crystal & symmetry & case & theory & mean atomic volume [Å^3/atom] & measured \\
\hline
Ga2CO & I-42d & - & DFT-LDA & 11.9 & - \\
TiAgAl6 & P4/mmm & - & HISS & 16.0 & - \\
B4PAs2Sb & Pmm2 & - & MS1 & 14.2 & - \\
B3AlP3As & Amm2 & at 1.5 GPa & AM05 & 14.1 & - \\
In2PdClBr3 & Amm2 & - & GGA-PBEsol & 31.1 & - \\
MgLaScPt2 & F222 & - & r2SCAN+SOC & 21.9 & - \\
WMnMoAl & F-43m & - & r²SCAN & 14.9 & - \\
YPd5Ge & P4/mmm & - & HSE & 16.8 & - \\
Cu2InAlSe4 & I-4 & - & SevenNet-l3i5+D3(BJ) (machine-learned potential) & 22.8 & - \\
molybdenum & - & - & AM05 & 15.2 & volume = 15.59 Å³/atom (diffraction) \\
CuAgCoBr4 & I-4 & +1.5% uniaxial strain along [110] & GGA-PBEsol & 26.4 & - \\
ordered HgS0.5Se0.5 & P-4m2 & - & PET-MAD-S 1.6 (machine-learned potential) & 27.9 & - \\
thortveitite-type scandium pyrogermanate & - & +0.75% biaxial strain in the (100) plane & r²SCAN & 12.6 & - \\
magnesium metasilicate & C2/m & +2.4% biaxial strain in the (001) plane & rigid-ion Morse (force field) & 10.5 & unstrained MgSiO3 (Pbca): volume = 10.39 Å³/atom (diffraction) \\
LaNiSn & P4/nmm & - & optB88-vdW & 23.2 & - \\
Cu4Zr2Se5S & Cm & - & SG4 & 19.6 & - \\